Calculated properties

Experiment gives AuIn2 (Fm-3m) a band gap of 0 eV (a metal, no gap). Within RPBE, blue gold (AuIn2) is found to have a calculated energy band gap of 0.00 eV.
CdCl2 (R-3m, #166) (+2.4% uniaxial strain along [11-20], other dimensions held) was studied in PBE+D3(BJ), where its lowest zone-center optical phonon frequency (negative if imaginary) equals 122.2 cm-1.
CaAgTeF (P4/nmm, #129) was studied in PBEsol, where its conduction-band effective mass equals 0.21 m_e.
LuRh3B (Pm-3m) (on the lattice of ScRh3B) was studied in LDA, where its density of states within about 0.2 eV of the Fermi energy equals 0.605 states/eV per atom.
Experiment gives InN (P63mc) a volume of 15.39 Å³/atom (diffraction). cubic InN was studied in PBE, where its volume equals 16.1 Å³ per atom.
BeZnS2 (P3m1, #156) (+1% uniaxial strain along [0001]) was studied in PBEsol, where its a-axis lattice constant equals 3.586 angstrom, its lattice parameter c equals 6.014 angstrom, its ρ equals 3.435 g/cm3, its avg. NN distance rNN equals 2.161 angstrom, its d_min(Zn–first shell) equals 2.274 angstrom and its longest Zn bond length in the first coordination shell equals 2.313 angstrom.
Within PBEsol, B2NP (P-4m2, #115) (+1.5% uniaxial strain along [001]) is found to have a Hill shear modulus of 211.3 GPa, a Young's modulus E in the Hill approximation of 481.9 GPa, a C11 of 512.6 GPa, a C12 of 35.40 GPa and a C13 of 104.0 GPa.
Measurements on HfCu2In (Fm-3m) find a = 6.351 Å (single crystal, single-crystal X-ray diffraction). Within PBEsol, HfCu2In (Fm-3m, #225) is found to have a ρ of 11.11 g/cm3, an avg. NN distance rNN of 2.733 angstrom, an a-axis lattice constant of 6.311 angstrom and a mean Hf-site bond distance (CN = 8) of 2.733 angstrom.
Experiment gives unstrained K2PdBr4 (P4/mmm) a = 7.409, c = 4.309 Å (X-ray diffraction) and a density of 3.559 g/cm³. Within r2SCAN, K2PdBr4 (P4/mmm, #123) (+2% uniaxial strain along [001]) is found to have an a-axis lattice constant of 7.417 angstrom, a lattice parameter c of 4.380 angstrom, a ρ of 3.475 g/cm3, an avg. NN distance rNN of 2.733 angstrom, a d_min(Br–first shell) of 2.459 angstrom and a longest Br bond length in the first coordination shell of 2.459 angstrom.
CdZnTe2 (P-4m2) was studied in HSE06, where its calculated min. direct gap equals 1.774 eV.
TiNiSn (F-43m) (on the lattice of HfNiSn) was studied in PW91, where its lowest zone-center optical phonon frequency (negative if imaginary) equals 183.1 cm-1.
Within LAK, CuAu-ordered InGaSb2 is found to have a volume of 34.1 Å³ per atom.
As measured, CdS (F-43m) has an electron mobility of 20 cm²/(V s) (sphalerite). As measured, CdS (hexagonal, P63mc) has a hole mobility of 50 cm²/(V s) (300 K, highest reported). zinc-blende CdS (F-43m) was studied in PBEsol on HSE06 bands with spin–orbit coupling, where its direction-averaged μe at 300 K equals 385.5 cm²/(V s) and its μp at 300 K (isotropic average) equals 29.29 cm²/(V s).
Nb2CP MAX phase was studied in PBEsol, where its phonon-induced electrical resistivity parallel to the basal plane at 300 K equals 16.27 uOhm cm, its c-axis resistivity due to electron-phonon scattering at 300 K equals 14.26 uOhm cm, its electron-phonon interaction constant lambda equals 0.399 and its electron MFP at 300 K equals 8.542 nm.
Within PBEsol, ScAlP2 (P-4m2, #115) (remark: doubtful) is found to have an average ε∞ of 9.062 and a direction-averaged n(0) of 3.010.
rock-salt PbSe (+1.5% uniaxial strain along [001]) was studied in LDA, where its energy relative to the unstrained structure equals 2.597 meV per atom and its uniaxial stress σ (positive in tension) equals 2.051 GPa.
As measured, KYS2 (R-3m) has a band gap of 4.01 eV (doped, band edge in photoluminescence excitation). Within GW (G₀W₀@PBE), KYS2 (R-3m, #166) is found to have a calculated energy band gap of 3.75 eV.
rock-salt CaSe (Fm-3m, #225) was studied in LAK, where its volume equals 26.8 Å³ per atom.
When AlP (F-43m) at ambient pressure is measured, the Debye temperature is 687 K (300 K). Within PBEsol, zinc-blende AlP (at 1.5 GPa) is found to have a Poisson's ratio from the Hill-averaged bulk and shear moduli of 0.288, a polycrystalline longitudinal sound velocity of 8.022 km s⁻¹, a speed of sound (shear waves, polycrystal) of 4.380 km s⁻¹ and a Debye temperature (elastic) of 534.8 K.
Within WC, LiGa2Ge (Fm-3m, #225) is found to have a density of states within about 0.2 eV of the Fermi energy of 0.590 states/eV per atom.
Within r2SCAN, bcc K is found to have a density of states within about 0.2 eV of the Fermi energy of 0.682 states/eV per atom and a mean Fermi velocity ⟨vF⟩ of 8.994 10⁵ m/s.
A7 Sb (at 1 GPa) was studied in PBE+SOC (remark: doubtful), where its density of states within about 0.2 eV of the Fermi energy equals 0.063 states/eV per atom.
ZnAl2Te4 (I-4) was studied in LDA, where its calculated energy band gap equals 1.46 eV.
FeSi-type RuSi (P213) was studied in PET-OMAD-S (machine-learned potential), where its Hill shear modulus equals 90.85 GPa, its Young's modulus E in the Hill approximation equals 237.1 GPa, its C11 equals 284.4 GPa, its C12 equals 161.2 GPa, its C44 equals 117.9 GPa and its Poisson's ratio from the Hill-averaged bulk and shear moduli equals 0.305.